HSE06 run on stannite Cu2ZnSiTe4 (I-42m), +0.75% uniaxial strain along [110] finished: volume = 26.9 Å³/atom
HSE06 run on NbWSi (Pnma) finished: formation energy = -0.47 eV/atom
WC run on Zr3Sc3Ru2Au4 (I4/mmm) finished: density of states within about 0.4 eV of the Fermi level = 0.793 states/eV per atom
AM05 run on GeTa2C2Sn (I-4m2) finished: computed band gap = 0.00 eV
HSE06 run on TiMo2SiC4 (P3m1) (remark: doubtful) finished: computed band gap = 0.27 eV
r²SCAN run on Ag3Tl3Te5Se (Cm) finished: density = 8.297 g/cm³, mean distance to the nearest neighbour = 2.901 Å, lattice constant a = 7.417 Å, lattice constant b = 12.82 Å, lattice constant c = 7.395 Å, β of the conventional cell = 109.7 °
AM05 run on high-pressure clinoenstatite (MgSiO3), -2.25% biaxial strain in the (001) plane finished: volume = 9.9 Å³/atom [measured: unstrained MgSiO3 (Pbca): volume = 10.40 Å³/atom (diffraction)]
r²SCAN run on AuGaSe2 (P42/m), +2% biaxial strain in the (110) plane, other dimensions held finished: computed band gap = 2.53 eV
PBEsol run on Al3NP2 (P63mc), at 2.5 GPa finished: volume = 16.4 Å³/atom
r²SCAN run on SrLaPSe (R3m), +1.6% biaxial strain in the (0001) plane, other dimensions held finished: lowest optical phonon at the zone centre (negative if imaginary) = 88.46 cm⁻¹, mean electronic relative permittivity = 7.133, long-wavelength refractive index (mean over directions) = 2.671
optB88-vdW run on Sr2SeI2 (P-3m1), on the lattice of Sr2TeI2 (remark: without LO-TO splitting) finished: highest zone-center phonon = 157 cm-1
r²SCAN run on Hf5NbAu2 (P-4m2) finished: volume = 19.7 Å³/atom